Simulation summary

Sr3P4 (Fdd2), (010) surface by r²SCAN+rVV10 → VBM depth below vacuum 3.39 eV
olivine-type Cd2GeO4 (Pnma) by DD-RSH-CAM with spin-orbit coupling → calculated bandgap 4.28 eV [expt.: band gap = 3.15 eV (powder, photoelectrolysis spectra)]